Calculated properties

* GaNi<sub>4</sub>Ti (space group C2/m): DFT-r2SCAN calculated electronic band gap 0.00 eV
* Cu<sub>3</sub>InO<sub>2</sub> (space group R-3m): BLYP (remark: doubtful: it includes the strain energy of another functional's geometry) E<sub>f</sub> -0.58 eV atom⁻¹
* NiRuSc<sub>2</sub> (space group P4/mmm), under 5 GPa pressure: DFT-r2SCAN calculated electronic band gap 0.00 eV
* PoGa2Se4 (space group I4/m): DFT (LDA) E<sub>f</sub> -0.43 eV atom⁻¹
* Zr3TiO8 (space group P-43m), -0.8% biaxial strain in the (001) plane: DFT-r2SCAN strain-induced change in total energy 1.915 meV per atom, mean in-plane stress (negative in compression) -3.558 GPa
* LaMgNO (space group P4/mmm): DFT-r2SCAN conduction-band effective mass 0.26 m0
* ordered Ti<sub>0.8</sub>Zr<sub>0.2</sub> (space group I4/m): DFT-r2SCAN E<sub>f</sub> 0.08 eV atom⁻¹
* NiAu2Zn (space group Fm-3m): PET-OMat-S (machine-learned potential) C<sub>11</sub> 139.3 GPa, C<sub>12</sub> 140.1 GPa, C<sub>44</sub> 66.91 GPa
* indium oxide (space group C2/m): DFT-PBEsol E<sub>f</sub> -1.56 eV atom⁻¹; vs experiment: In2O3 (Ia-3): formation enthalpy = -221.3 kcal/mol (298 K)
* 2H-tin disulfide (space group P-3m1), +2.25% shear, axes [1-100] and [0001]: rev-vdW-DF2 (remark: doubtful: two programs disagree under rev-vdW-DF2) c-axis component of the lattice thermal conductivity tensor at 300 K 2.073 W/m·K; vs experiment: SnS2 (P-3m1): thermal conductivity = 3.45 W/(m K) (nanostructure, 16 nm, in the basal plane, 295 K, microfabricated thermoelectric measurement platform)
* Cu<sub>2</sub>PdNi<sub>5</sub> (space group I4/mmm): DFT-PBEsol C<sub>13</sub> 172.2 GPa, C<sub>33</sub> 271.2 GPa, C<sub>44</sub> 121.6 GPa, maximum atom-resolved spin moment 0.592 μB, ν<sub>VRH</sub> 0.319, longitudinal sound velocity v<sub>l</sub> (polycrystalline) 5.728 km/s
* Sn<sub>2</sub>CuAu<sub>2</sub>Co (space group Immm): PBEsol+SOC (remark: not the ground state) density of states within about 0.2 eV of the Fermi energy 0.630 states/eV per atom, maximum atom-resolved spin moment 0.847 μB, maximum absolute local orbital moment 0.103 μB
* AlCuNb<sub>4</sub> (space group I422): DFT-HSE06 mean atomic volume 16.6 Å³/atom
* VS (space group Pnma): DFT-PBEsol a 5.769 Å, cell length b 3.150 Å, unit-cell parameter c 5.717 Å, ρ 5.306 g/cc, mean NN distance 2.304 Å; vs experiment: a = 5.854, b = 3.31, c = 5.825 Å (diffraction, on the paper's own axes); VS (hexagonal, P63/mmc): density = 4.89 g/cm³ (theoretical density)
* silver aluminate (space group P6<sub>3</sub>/mmc): DFT-PBEsol lowest zone-center optical phonon frequency (negative if imaginary) 51.71 1/cm, direction-averaged lattice contribution to the thermal conductivity at 300 K 41.29 W/m·K, κ<sub>L</sub> perpendicular to c at 300 K 45.26 W/m·K, isotopically pure lattice thermal conductivity κ<sub>pure</sub> at 300 K, averaged over x, y and z 41.80 W/m·K
* ordered MnHgSe<sub>0.5</sub>Te<sub>1.5</sub> (space group P3m1): rev-vdW-DF2 (remark: not the ground state) magnetization M 1.24 μB per atom
* Sc3Ru2Rh (space group P-3m1): DFT-PBEsol mean atomic volume 16.0 Å³/atom
* ZnGa2S2Te2 (space group C2): r2SCAN+D3(BJ)-ATM calculated electronic band gap 1.32 eV
* ordered PbS<sub>0.25</sub>Se<sub>0.5</sub>Te<sub>0.25</sub> (space group P4/mmm): PET-OMat-S (machine-learned potential) polycrystalline shear modulus in the Voigt-Reuss-Hill approximation 20.16 GPa, E<sub>VRH</sub> 52.18 GPa, C<sub>11</sub> 70.88 GPa, C<sub>12</sub> 44.94 GPa, C<sub>13</sub> 11.33 GPa, C<sub>33</sub> 104.1 GPa
* CaAu3SnGe (space group P-6m2): PET-OMat-S (machine-learned potential) mean atomic volume 23.1 Å³/atom
* ZnNiPtHf (space group F-43m): DFT-PBEsol mean atomic volume 14.8 Å³/atom
* Zn<sub>4</sub>FeMn (space group P4/mmm): DFT (LDA) magnetization M 0.71 μB per atom
* Zn<sub>2</sub>PbCs<sub>2</sub>S<sub>4</sub> (space group C2/m): PET-OMAD-S (machine-learned potential) mean atomic volume 26.7 Å³/atom
* epsilon-molybdenum trioxide, uniaxially strained by +1.5% along [001], zero transverse strain: HSE06+BSE E<sub>B</sub> of the lowest-lying direct exciton 1.206 eV, optical gap (lowest bright exciton) 2.973 eV, index of refraction at 589 nm (excitons included) 2.437; vs experiment: unstrained MoO3 (Pnma): refractive index = 2.3
* AlAgSc<sub>2</sub> (space group P4/mmm): DFT-HSE06 (remark: without LO-TO splitting) highest Γ-point phonon frequency 274 1/cm
* ordered In<sub>0.2</sub>Al<sub>0.8</sub>P<sub>0.8</sub>As<sub>0.2</sub> (space group R3m), +2% uniaxial strain parallel to [1-100]: DD-RSH-CAM+SOC calculated electronic band gap 1.93 eV
* Ag<sub>2</sub>Cs<sub>3</sub>Cl<sub>2</sub>Br<sub>3</sub> (space group I4/mmm), uniaxially strained by +2% along [110], zero transverse strain: DFT-HSE06 calculated direct gap E<sub>g</sub>,dir 3.870 eV
* Mn<sub>5</sub>Si (space group Cmmm): MS-B86bl (remark: doubtful) magnetization M 0.40 μB per atom
* ScAlGa (space group Cmcm): DFT-HSE06 E<sub>f</sub> -0.55 eV atom⁻¹
* aluminum vanadate (space group P2/c): DFT-PBEsol conduction-band effective mass 1.88 m0
* Al2Se3 (space group Imm2): DFT-HSE06 calculated electronic band gap 2.50 eV; vs experiment: Al2Se3 (defect wurtzite, P63mc): band gap = 3.1 eV (300 K)
* ordered Mg<sub>1.5</sub>Zn<sub>0.5</sub>Ag (space group Cmmm): PET-OMat-S (machine-learned potential) mean atomic volume 18.3 Å³/atom